Q: What does r2SCAN-L give for GaCo6MgC2 [Fm-3m] (ferromagnetic order)?
A: The density of electronic states g(E) within roughly 0.2 eV on either side of the Fermi level is 0.613 states/eV per atom, the degree of spin polarisation around EF is -40.48 % and the largest single-site spin moment (m_max) is 0.270 μ_B.

Q: What does HSE06 give for MoSi2-type AlCr2?
A: The density of electronic states g(E) within roughly 0.2 eV on either side of the Fermi level is 0.456 states/eV per atom and the mean Fermi velocity ⟨vF⟩ is 5.011 10⁵ m/s.

Q: What does HSE06 give for Ag4CaP2 [R-3m]?
A: The density of electronic states g(E) within roughly 0.2 eV on either side of the Fermi level is 0.038 states/eV per atom.

Task: estimate the vdW-DF-C09 result for GaIr4La2Ge3 [P-4m2] (with the lattice vectors of La2Ir4GaSi3).
Answer: density of electronic states g(E) within roughly 0.2 eV on either side of the Fermi level 0.594 states/eV per atom

Q: What does r²SCAN give for Al5Co2Ta [I4/mmm]?
A: The density of electronic states g(E) within roughly 0.2 eV on either side of the Fermi level is 0.158 states/eV per atom, the Hill-averaged shear modulus GH is 117.2 GPa, the E_VRH is 283.2 GPa, the C11 is 313.2 GPa, the C12 is 85.97 GPa and the C13 is 97.20 GPa.

Task: estimate the r²SCAN result for Sc4Ir3 [R-3m].
Answer: density of electronic states g(E) within roughly 0.2 eV on either side of the Fermi level 0.580 states/eV per atom, Hill-averaged shear modulus GH 52.90 GPa, E_VRH 140.6 GPa, C11 208.5 GPa, C12 102.8 GPa and C13 107.1 GPa

Task: estimate the r2SCAN+rVV10 result for Bi2FeAlO6 [P4/mmm].
Answer: density of electronic states g(E) within roughly 0.2 eV on either side of the Fermi level 0.027 states/eV per atom, degree of spin polarisation around EF 73.49 % and largest single-site spin moment (m_max) 4.143 μ_B

Task: estimate the PBEsol result for B1 ZrN.
Answer: density of electronic states g(E) within roughly 0.2 eV on either side of the Fermi level 0.327 states/eV per atom, mean Fermi velocity ⟨vF⟩ 10.31 10⁵ m/s, Hill-averaged shear modulus GH 159.6 GPa, E_VRH 400.0 GPa, C11 589.2 GPa and C12 110.4 GPa
Experimentally, it has a shear modulus of 159 GPa (NaCl type), a Young's modulus of 510 GPa (fcc), a C11 of 471 GPa (rock salt) and a C12 of 88 GPa (295 K, neutron scattering).

Q: What does PBEsol give for MnCrVGe [F-43m] (-3.6% [110] uniaxial strain) (remark: doubtful)?
A: The density of electronic states g(E) within roughly 0.2 eV on either side of the Fermi level is 0.804 states/eV per atom, the mean Fermi velocity ⟨vF⟩ is 2.009 10⁵ m/s, the degree of spin polarisation around EF is -63.76 %, the largest single-site spin moment (m_max) is 1.305 μ_B, the MAE (positive for easy axis) is -0.006 meV atom⁻¹ and the Ku is -0.088 MJ/m³.

Q: What does mBEEF give for NbW2ZrC4 [C2/m] (+2.4% biaxial strain parallel to (001), zero out-of-plane strain)?
A: The density of electronic states g(E) within roughly 0.2 eV on either side of the Fermi level is 0.275 states/eV per atom.

Q: What does r²SCAN give for CrCo [Pnma]?
A: The density of electronic states g(E) within roughly 0.2 eV on either side of the Fermi level is 1.144 states/eV per atom.

Q: What does HSE06 give for CsCl-type CoSi [Pm-3m]?
A: The density of electronic states g(E) within roughly 0.2 eV on either side of the Fermi level is 0.096 states/eV per atom, the degree of spin polarisation around EF is 47.05 % and the largest single-site spin moment (m_max) is 1.027 μ_B.

Q: What does HSE06 give for MoCu3Te4 [P-43m] (remark: doubtful: a missing or small moment may come from starting with too little spin, or none)?
A: The density of electronic states g(E) within roughly 0.2 eV on either side of the Fermi level is 0.364 states/eV per atom.

Q: What does LDA give for Zr2MoSe3Te3 [P3m1]?
A: The density of electronic states g(E) within roughly 0.2 eV on either side of the Fermi level is 0.451 states/eV per atom.

Task: estimate the r²SCAN result for gamma′-AlNi3 [Pm-3m] (+1.6% [111] uniaxial strain).
Answer: density of electronic states g(E) within roughly 0.2 eV on either side of the Fermi level 0.586 states/eV per atom, mean Fermi velocity ⟨vF⟩ 3.118 10⁵ m/s, degree of spin polarisation around EF -64.62 % and largest single-site spin moment (m_max) 0.329 μ_B
As measured, unstrained AlNi3 (cubic Cu3Au type (L1_2), Pm-3m) has an ordered moment of 0.075 μB (for Ni, magnetisation).

Q: What does HISS give for Cr3Ta5 [P4/mmm] (with the lattice vectors of Ta5Mo3)?
A: The density of electronic states g(E) within roughly 0.2 eV on either side of the Fermi level is 0.844 states/eV per atom.